First-principles data

LDA gives Ca2AsCl (P3m1, trigonal) (+3% biaxial strain in the (0001) plane, other dimensions held) a calculated VBM–CBM gap of 1.60 eV.

PBE+D3 gives CdI2 (R3m, rhombohedral) a calculated VBM–CBM gap of 2.30 eV. When CdI2 (hexagonal) is measured, the band gap is 3.47 eV.

PBEsol gives VNbO4 (P2_1/c, monoclinic) (spins alternating (001) planes) a calculated VBM–CBM gap of 0.00 eV.

rSCAN gives C40 CrSi2 (P6_222, hexagonal) (at 1.5 GPa) a calculated VBM–CBM gap of 0.56 eV. Experiment gives CrSi2 (P6222) at ambient pressure a band gap of 0.35 eV.

rev-vdW-DF2 predicts that HfNbSe2Te2 (P3m1, trigonal) has a calculated VBM–CBM gap of 0.00 eV.

PBE gives Ca2Sn (Pnma, orthorhombic) a calculated VBM–CBM gap of 0.00 eV. When it is measured, the band gap is 0.9 eV (PbCl2 type).

AM05 predicts that HgZnSe2 (P3m1) has a calculated VBM–CBM gap of 0.00 eV.

HSE06@PBE predicts that InAlO3 (R-3c) has a calculated VBM–CBM gap of 3.70 eV.

HSE06@PBE predicts that GaAl2P3 (Cmc21) (Cmc21 order with 33% unlike pairs) has a calculated VBM–CBM gap of 2.49 eV.

PBEsol gives a sheet of Ga4SeS3 (+1.6% uniaxial strain in its plane, at right angles to a shortest lattice vector, other dimensions held) a calculated VBM–CBM gap of 2.17 eV.

LDA (VWN) gives V3Re (P4/mmm) a calculated VBM–CBM gap of 0.00 eV. Experiment gives V3Re (A15, Pm-3n) a band gap of 0 eV (a metal, no gap).

PBE+D3(BJ) predicts that As2Te2S (R3m, rhombohedral) has a calculated VBM–CBM gap of 0.31 eV.

rev-vdW-DF2 gives PtSO (R3m, rhombohedral) a calculated VBM–CBM gap of 1.09 eV.

PBE predicts that ordered In0.25Ga0.25Sc0.5N (I-4, tetragonal) (at 10 GPa) has a calculated VBM–CBM gap of 2.71 eV.

LDA predicts that half-Heusler ScPtSb (F-43m, cubic) has a calculated VBM–CBM gap of 0.70 eV.

PBE+D3(BJ) predicts that ordered InSe0.5S0.5 (P-6m2, hexagonal) (-1.5% uniaxial strain along [11-20]) has a calculated VBM–CBM gap of 0.60 eV.

LDA predicts that ordered Zn0.5Cd0.5Te (P-4m2, tetragonal) (+3.6% biaxial strain in the (001) plane, other dimensions held) has a calculated VBM–CBM gap of 0.64 eV.

PBE+D3(BJ) predicts that BiNbSe4 (P2/m, monoclinic) (+3% biaxial strain in the (100) plane) has a calculated VBM–CBM gap of 0.00 eV.

LDA predicts that Sc4GaN5 (C2/m) (-1% biaxial strain in the (100) plane) has a calculated VBM–CBM gap of 0.31 eV.

PBE0 predicts that Ba3HfTi2O9 (Pmm2) has a calculated VBM–CBM gap of 4.36 eV.

PBE+D3 gives K2CuBiF6 (P4/mmm) a calculated VBM–CBM gap of 0.00 eV.

HSE06 predicts that SiSn (F-43m) has a calculated VBM–CBM gap of 1.03 eV.

LDA gives Ca3In2As4 (Pnnm, orthorhombic) (+3% biaxial strain in the (010) plane) a calculated VBM–CBM gap of 0.00 eV.

GW (G₀W₀@PBE) gives InAl2P3 (P3m1, trigonal) (-1% uniaxial strain along [1-100]) a calculated VBM–CBM gap of 1.78 eV.

GW (G₀W₀@PBE) gives HgSiCS (P3m1) (remark: doubtful: the step to a band edge, which was taken from another method's bands, may not hold here) a calculated VBM–CBM gap of 0.75 eV.

PBEsol predicts that Si4CSn3 (Pm, monoclinic) (+3% uniaxial strain along [010]) has a calculated VBM–CBM gap of 0.00 eV.

WC gives ordered Mg0.5Cd0.5ScV (Cmmm, orthorhombic) (+0.8% biaxial strain in the (001) plane) a calculated VBM–CBM gap of 0.00 eV.

LDA predicts that B6N5P (R32, rhombohedral) has a calculated VBM–CBM gap of 1.71 eV.

PBE gives Bi2O5 (Cmmm) a calculated VBM–CBM gap of 0.00 eV.

PBE gives Hf2TiN3 (Immm, orthorhombic) a calculated VBM–CBM gap of 0.00 eV.

PBEsol predicts that Ni3Cu3Sn2 (Pmm2, orthorhombic) (+1% biaxial strain in the (001) plane) has a calculated VBM–CBM gap of 0.00 eV.

AM05 gives Mg3Zn4S2Se5 (R3m) a calculated VBM–CBM gap of 1.68 eV.